First-principles data

ordered Sc0.5Al0.5N in R-3m (+1.12% shear deformation between [0001] and [11-20]) was studied in GGA-PBEsol, where its VRH shear modulus G equals 160.5 GPa, its Hill-averaged Young's modulus equals 391.4 GPa, its E(ε) − E(0) equals 0.546 meV/atom, its shearing stress (τ) equals 1.609 GPa and its isotropic Poisson ratio (VRH) equals 0.220.
Nb2VB6 in R-3m was studied in MS2, where its density of states within about 0.4 eV of the Fermi energy equals 0.388 states/eV per atom.
Within GGA-PBEsol, calcite-type ScBO3 in R-3c is found to have an orientationally averaged effective hole mass (harmonic average) of 1.621 m₀.
TiNbCP in P4/mmm was studied in MACE-MPA-0 (machine-learned potential), where its VRH shear modulus G equals 115.0 GPa, its Hill-averaged Young's modulus equals 291.9 GPa, its c11 equals 367.6 GPa, its c12 equals 228.2 GPa, its c13 equals 76.27 GPa and its c33 equals 410.9 GPa.
MgCuO2 in P-4m2 was studied in MACE-MPA-0 (machine-learned potential), where its VRH shear modulus G equals 35.31 GPa, its Hill-averaged Young's modulus equals 96.51 GPa, its c11 equals 229.6 GPa, its c12 equals 203.0 GPa, its c13 equals 91.52 GPa and its c33 equals 93.81 GPa.
delafossite AgRhO2 in R-3m was studied in GGA-PBE, where its conduction-band effective mass equals 0.43 m₀.
Within GGA-PBEsol, wurtzite cadmium telluride in P6_3mc (at 4.5 GPa) (remark: without LO-TO splitting) is found to have a top zone-centre optical mode of 169 cm-1. In experiments on CdTe (F-43m) at ambient pressure, the highest zone-centre phonon is 141 cm⁻¹ (Raman scattering).
Within PBEsol+D3(BJ), silver tetraiodomercurate(II) in P-42m (remark: doubtful: it includes the strain energy of another functional's geometry) is found to have an E_form of -0.48 eV per atom.